Computed values

Experiment gives LaTaO4 (Cmc21) a volume of 13.72 Å³/atom (diffraction).
Q: What does MACE-MPA-0 (machine-learned potential) give for LaTaO4 (lanthanum tantalate) [P2/c, #13]?
A: The volume is 14.1 Å³ per atom.

Q: What does HSE06 give for an atomically thin sheet of Ge2SeTe [Pmc2_1, #26] (2 layers) (remark: doubtful: the cells may differ in a second way, such as a distortion that only some of them made, so their differences needn't come from the stated change)?
A: The computed smallest direct gap is 0.925 eV.

Q: What does PBEsol give for FeCo6Ni5 [Immm]?
A: The lattice constant a is 3.451 Å, the lattice constant b is 7.040 Å, the lattice constant c is 10.34 Å, the density is 9.293 g/cm³, the mean distance to the nearest neighbour is 2.436 Å and the shortest distance between two atoms is 2.430 Å.

Q: What does PBEsol give for a neutral sulfur-on-arsenic antisite (S_{As}) in Mo2AsS2 [P-1, #2] (30-atom cell)?
A: The density of states within about 0.4 eV of the Fermi level is 0.364 states/eV per atom.

Task: estimate the PBEsol result for a sheet of PdZrWSe6 (remark: doubtful).
Answer: work function 5.33 eV

Q: What does r2SCAN give for a copper atom occupying an aluminum lattice site (Cu_{Al}) in CaF2-type platinum dialuminide (1 in 16) (remark: doubtful)?
A: The substitution energy is 1.51 eV.

Q: What does PBEsol give for Fe2Ir2Rh2Pt3 [Cm] (remark: not the ground state)?
A: The density of states within about 0.4 eV of the Fermi level is 1.165 states/eV per atom, the spin polarisation near the Fermi level is 3.85 %, the largest spin moment on one atom is 2.820 μB and the energy of mixing from Fe2Ir4Pt3 and Fe2Rh4Pt3 in the C2/m structure is -3.009 meV/atom.

Task: estimate the PBEsol result for a neutral Si vacancy (10-fold site) in Ti2TaSi6 [C222] (36-atom cell, from the pure elements).
Answer: defect formation energy 3.19 eV

Task: estimate the rVV10 result for a manganese atom occupying an antimony lattice site (Mn_{Sb}) (site 3 of 3) in hexagonal Sb2Te (1 in 24).
Answer: substitution energy 1.64 eV

Q: What does vdW-DF-cx give for a neutral oxygen monovacancy (V_{O}) (next to 2 Hf and 1 Sn) in SrSnHf2O6 [R3, #146] (30-atom cell, from the pure elements) (remark: doubtful: it includes the strain energy of another functional's geometry)?
A: The defect formation energy is 5.53 eV.

Task: estimate the LDA result for a rhodium atom occupying an iridium lattice site (Rh_{Ir}) in UIr3B2 [P6/mmm, #191] (1 in 18).
Answer: density of states within about 0.4 eV of the Fermi level 1.188 states/eV per atom, spin polarisation near the Fermi level 59.28 %, net spin moment of the cell 11.65 μB and largest spin moment on one atom 1.806 μB

Task: estimate the PBEsol+DMFT result for CaCr2Se4 [P2/m, #10].
Answer: largest lasting moment of a d shell in the paramagnet 3.263 μB and largest instantaneous moment of a d shell 3.464 μB